Calculated properties

Within PET-OMat-S (machine-learned potential), ordered In₀.₂₅Ga₀.₇₅As₀.₇₅Sb₀.₂₅ (space group Pmm2) (remark: without LO-TO splitting) is found to have a top optical phonon of 244 cm-1.
Within EAM (force field), AlCuPt₂ (space group P4/mmm) (+1.2% strain applied along the [001] axis) (remark: doubtful: it relaxed to a cell whose proportions differ from the given one's by over 8%; without LO-TO splitting) is found to have a top optical phonon of 299 cm-1.
Within DFT-PBEsol, ordered Y₃Ga₀.₅Al₀.₅N₄ (space group C2/m) (remark: without LO-TO splitting) is found to have a top optical phonon of 593 cm-1.
Within MACE-MPA-0 (machine-learned potential), Pb2RuNbO6 (space group I4/m) (remark: without LO-TO splitting) is found to have a top optical phonon of 665 cm-1.
Within MACE-MPA-0 (machine-learned potential), MgCd2Zn2Te5 (space group R3m) (remark: without LO-TO splitting) is found to have a top optical phonon of 257 cm-1.
Within PET-OMAD-S (machine-learned potential), HfLuMg₆ (space group P6̄m2) (remark: without LO-TO splitting) is found to have a top optical phonon of 262 cm-1.
Within SevenNet-l3i5 (machine-learned potential), ordered AgInSe₁.₇₅S₀.₂₅ (space group R3m) (remark: without LO-TO splitting) is found to have a top optical phonon of 195 cm-1.
fluorite-type CoSi₂ (space group Fm3̄m) (+2% equibiaxial strain in (001), other strain components zero) was studied in SevenNet-l3i5 (machine-learned potential) (remark: without LO-TO splitting), where its top optical phonon equals 284 cm-1.
RuBiO₃ (space group R3c) was studied in PET-OMat-S (machine-learned potential) (remark: without LO-TO splitting), where its top optical phonon equals 526 cm-1.
Within PBE+D3(BJ), CdCl2 (space group P63mc) (remark: without LO-TO splitting) is found to have a top optical phonon of 235 cm-1.
SnHfGe₂O₈ (space group Cmm2) (+2.25% equibiaxial strain in (001), other strain components zero) was studied in DFT-PBEsol (remark: without LO-TO splitting), where its top optical phonon equals 749 cm-1.
Within SevenNet-l3i5 (machine-learned potential), NiPtRu₂Si₈ (space group R3m) (remark: without LO-TO splitting) is found to have a top optical phonon of 386 cm-1.
Within MACE-MPA-0 (machine-learned potential), Sn₈CuPd (space group C222) (remark: without LO-TO splitting) is found to have a top optical phonon of 140 cm-1.
PbSi₄C₅ (space group I4̄) was studied in PET-OMat-S (machine-learned potential) (remark: without LO-TO splitting), where its top optical phonon equals 801 cm-1.
ordered Cd₀.₅Zn₀.₅S (space group R3m) was studied in PET-OMAD-S (machine-learned potential) (remark: without LO-TO splitting), where its top optical phonon equals 322 cm-1.
rutile GeO₂ (at 15 GPa) was studied in r2SCAN+D3(BJ)-ATM (remark: without LO-TO splitting), where its top optical phonon equals 932 cm-1. In the lab, GeO2 (rutile-type, P42/mnm) at ambient pressure shows a highest zone-centre phonon of 873 cm⁻¹ (300 K, micro-Raman spectroscopy).
fluorite-type PbF₂ (sheared by +4.5% between the [110] and [001] axes) was studied in DFT-PBE (remark: without LO-TO splitting), where its top optical phonon equals 241 cm-1. As measured, unstrained PbF2 (Fm-3m) has a highest zone-centre phonon of 257 cm⁻¹ (300 K, Raman scattering).
BeZnSeTe (space group P3m1) was studied in PBE+D3(BJ) (remark: without LO-TO splitting), where its top optical phonon equals 519 cm-1.
Within SevenNet-l3i5 (machine-learned potential), InScTe₂H₂ (space group Pmm2) (remark: doubtful: it relaxed to a cell whose proportions differ from the given one's by over 8%; without LO-TO splitting) is found to have a top optical phonon of 1575 cm-1.
Within PBE+D3, Al₂GaAs₃ (space group P3m1) (remark: without LO-TO splitting) is found to have a top optical phonon of 370 cm-1.
Within DFT-PBEsol, Zn3O4 (space group Fd-3m) (remark: without LO-TO splitting) is found to have a top optical phonon of 617 cm-1.
Within DFT-PBE, Sn₂ZnSrO₆ (space group P4/mmm) (remark: without LO-TO splitting) is found to have a top optical phonon of 804 cm-1.
NbZrO₄ (space group C2/m) was studied in MACE-MPA-0 (machine-learned potential) (remark: without LO-TO splitting), where its top optical phonon equals 598 cm-1.
Within SevenNet-0 (machine-learned potential), CoZrP (space group F4̄3m) (remark: without LO-TO splitting) is found to have a top optical phonon of 248 cm-1.
FeRuSe₄ (space group P2/m) was studied in DFT-r2SCAN (remark: without LO-TO splitting), where its top optical phonon equals 299 cm-1.
rock salt InTe (biaxially strained by -0.5% in the (001) plane) was studied in DFT (LDA) (remark: without LO-TO splitting), where its top optical phonon equals 98 cm-1.
PbSi₃ (space group P4̄m2) was studied in PET-OMAD-S (machine-learned potential) (remark: without LO-TO splitting), where its top optical phonon equals 439 cm-1.
Within DFT-PBEsol, Li2SnN2 (space group P-3m1) (remark: without LO-TO splitting) is found to have a top optical phonon of 573 cm-1.
AlIn₂AsSb₂ (space group P3m1) was studied in DFT-PBE (remark: without LO-TO splitting), where its top optical phonon equals 333 cm-1.
Within DFT-PBEsol, CuSe (space group P4₂/mmc) (remark: without LO-TO splitting) is found to have a top optical phonon of 254 cm-1. In experiments on CuSe (hexagonal CuSe, P63/mmc), the highest zone-centre phonon is 262 cm⁻¹ (powder, micro-Raman spectroscopy).
A 2D slab of ordered W₀.₅Mo₀.₅Se₂ was studied in r2SCAN+SOC (remark: without LO-TO splitting), where its top optical phonon equals 342 cm-1.
Within DFT-r2SCAN, vacancy-ordered double perovskite SnRb₂Cl₆ (space group Fm3̄m) (-3% strain applied along the [110] axis) (remark: without LO-TO splitting) is found to have a top optical phonon of 313 cm-1. In experiments on unstrained SnRb2Cl6 (Fm-3m), the highest zone-centre phonon is 318.2 cm⁻¹ (single crystal, 295 K, Raman).